Task: estimate the SevenNet-0 (machine-learned potential) result for rhombohedral Al3InP2Sb2 in R3m.
Answer: elastic constant C44 16.29 GPa, Poisson's ratio (Hill average) 0.328, Vickers hardness (empirical estimate) 3.106 GPa, longitudinal speed of sound in a polycrystal 4.557 km/s, transverse speed of sound in a polycrystal 2.304 km/s and elastic Debye temperature 256.8 K

Task: estimate the PET-OMat-S (machine-learned potential) result for trigonal WHfB in P3m1.
Answer: elastic constant C44 72.54 GPa, Poisson's ratio (Hill average) 0.319, longitudinal speed of sound in a polycrystal 4.550 km/s, transverse speed of sound in a polycrystal 2.345 km/s and elastic Debye temperature 318.1 K

Task: estimate the GFN1-xTB (tight binding) result for tetragonal Al3PAs2 in I-4m2.
Answer: elastic constant C44 41.22 GPa

Task: estimate the EAM (force field) result for CoNi3 in R-3m.
Answer: elastic constant C44 32.37 GPa, Poisson's ratio (Hill average) 0.417, longitudinal speed of sound in a polycrystal 5.060 km/s, transverse speed of sound in a polycrystal 1.905 km/s and elastic Debye temperature 288.7 K

Task: estimate the PET-OMat-S (machine-learned potential) result for tetragonal NbSiAs in P4/nmm.
Answer: elastic constant C44 83.94 GPa, Poisson's ratio (Hill average) 0.244, longitudinal speed of sound in a polycrystal 6.510 km/s, transverse speed of sound in a polycrystal 3.789 km/s and elastic Debye temperature 492.3 K

Q: What does SevenNet-l3i5 (machine-learned potential) give for rhombohedral TiBi2ScO6 in R3?
A: The elastic constant C44 is 31.57 GPa, the Poisson's ratio (Hill average) is 0.259, the longitudinal speed of sound in a polycrystal is 3.560 km/s, the transverse speed of sound in a polycrystal is 2.030 km/s and the elastic Debye temperature is 282.8 K.

Task: estimate the SevenNet-l3i5 (machine-learned potential) result for rhombohedral LiScF4 (lithium scandium tetrafluoride) in R-3m.
Answer: elastic constant C44 36.68 GPa

Q: What does MACE-MPA-0 (machine-learned potential) give for rhombohedral Au3Be4In in R3?
A: The elastic constant C44 is 33.21 GPa, the Poisson's ratio (Hill average) is 0.399, the longitudinal speed of sound in a polycrystal is 3.920 km/s, the transverse speed of sound in a polycrystal is 1.610 km/s and the elastic Debye temperature is 227.4 K.

Q: What does PET-OMat-S (machine-learned potential) give for tetragonal ordered AlSb0.5As0.5 in P-4m2?
A: The elastic constant C44 is 42.11 GPa, the Poisson's ratio (Hill average) is 0.259, the Vickers hardness (empirical estimate) is 4.986 GPa, the longitudinal speed of sound in a polycrystal is 5.109 km/s, the transverse speed of sound in a polycrystal is 2.914 km/s and the elastic Debye temperature is 322.4 K.

Task: estimate the MACE-MPA-0 (machine-learned potential) result for tetragonal NiPtZrSi2 in I-4m2.
Answer: elastic constant C44 82.88 GPa, Poisson's ratio (Hill average) 0.317, longitudinal speed of sound in a polycrystal 5.559 km/s, transverse speed of sound in a polycrystal 2.880 km/s and elastic Debye temperature 390.7 K

Task: estimate the GGA-PBE result for B2 AuMg.
Answer: elastic constant C44 49.61 GPa

Task: estimate the MACE-MPA-0+D3(BJ) (machine-learned potential) result for hexagonal MoWSe2Te2 in P-6m2.
Answer: elastic constant C44 8.09 GPa and Poisson's ratio (Hill average) 0.263

Task: estimate the SevenNet-l3i5 (machine-learned potential) result for rhombohedral ordered In0.8Al0.2N in R-3m.
Answer: elastic constant C44 81.52 GPa, Poisson's ratio (Hill average) 0.300, longitudinal speed of sound in a polycrystal 6.198 km/s, transverse speed of sound in a polycrystal 3.311 km/s and elastic Debye temperature 479.3 K

Task: estimate the PET-OMAD-S (machine-learned potential) result for rhombohedral AlAgAu in R3m.
Answer: elastic constant C44 37.25 GPa, Poisson's ratio (Hill average) 0.397, longitudinal speed of sound in a polycrystal 3.559 km/s, transverse speed of sound in a polycrystal 1.469 km/s and elastic Debye temperature 194.7 K

Task: estimate the SevenNet-0 (machine-learned potential) result for IrO2 in P42/mnm.
Answer: elastic constant C44 59.00 GPa

Task: estimate the GGA-PBE result for cubic Nb (niobium) in Im-3m.
Answer: elastic constant C44 15.09 GPa
In experiments on it, the C44 is 28.73 GPa (bcc, single crystal, 300 K).

Q: What does LDA give for trigonal AlGaNP in P3m1 (remark: doubtful)?
A: The elastic constant C44 is 55.95 GPa, the Poisson's ratio (Hill average) is 0.290, the Vickers hardness (empirical estimate) is 8.999 GPa, the longitudinal speed of sound in a polycrystal is 7.111 km/s, the transverse speed of sound in a polycrystal is 3.869 km/s and the elastic Debye temperature is 523.7 K.

Q: What does rev-vdW-DF2 give for rock-salt HfN in Fm-3m?
A: The elastic constant C44 is 128.0 GPa, the Poisson's ratio (Hill average) is 0.248, the longitudinal speed of sound in a polycrystal is 6.008 km/s, the transverse speed of sound in a polycrystal is 3.479 km/s and the elastic Debye temperature is 509.6 K.
Measurements on it find a C44 of 150 GPa (rock salt), a Poisson's ratio of 0.25 (cubic) and a Debye temperature of 421 K (B1, calorimetric, computed per mole of metal atoms only, low-temperature specific heat).

Task: estimate the MACE-MPA-0 (machine-learned potential) result for MnRu4 in R-3m.
Answer: elastic constant C44 131.9 GPa, Poisson's ratio (Hill average) 0.233, longitudinal speed of sound in a polycrystal 6.284 km/s, transverse speed of sound in a polycrystal 3.706 km/s and elastic Debye temperature 512.5 K

Q: What does PET-OMat-S (machine-learned potential) give for trigonal SnSi2Ge3 in P3m1?
A: The elastic constant C44 is 33.33 GPa.

Task: estimate the SevenNet-l3i5 (machine-learned potential) result for tetragonal AlTiCe2O6 in P4/mmm.
Answer: elastic constant C44 93.64 GPa, Poisson's ratio (Hill average) 0.284, longitudinal speed of sound in a polycrystal 6.881 km/s, transverse speed of sound in a polycrystal 3.779 km/s and elastic Debye temperature 555.7 K

Q: What does SevenNet-0 (machine-learned potential) give for rhombohedral Ga7P5As2 in R3m?
A: The elastic constant C44 is 26.54 GPa, the Poisson's ratio (Hill average) is 0.317, the Vickers hardness (empirical estimate) is 4.360 GPa, the longitudinal speed of sound in a polycrystal is 4.970 km/s, the transverse speed of sound in a polycrystal is 2.575 km/s and the elastic Debye temperature is 308.2 K.

Q: What does RPBE give for HfZn3 in Pm-3m?
A: The elastic constant C44 is 68.43 GPa, the Poisson's ratio (Hill average) is 0.313, the longitudinal speed of sound in a polycrystal is 3.993 km/s, the transverse speed of sound in a polycrystal is 2.082 km/s and the elastic Debye temperature is 269.7 K.

Task: estimate the PET-OMAD-S (machine-learned potential) result for hexagonal BaSi2 (barium disilicide) in P6/mmm.
Answer: elastic constant C44 42.80 GPa, Poisson's ratio (Hill average) 0.351, longitudinal speed of sound in a polycrystal 4.042 km/s, transverse speed of sound in a polycrystal 1.936 km/s and elastic Debye temperature 223.5 K
Experimentally, BaSi2 (Pnma) has a longitudinal speed of sound of 4.1 km/s (measured sound velocity) and a Debye temperature of 260 K.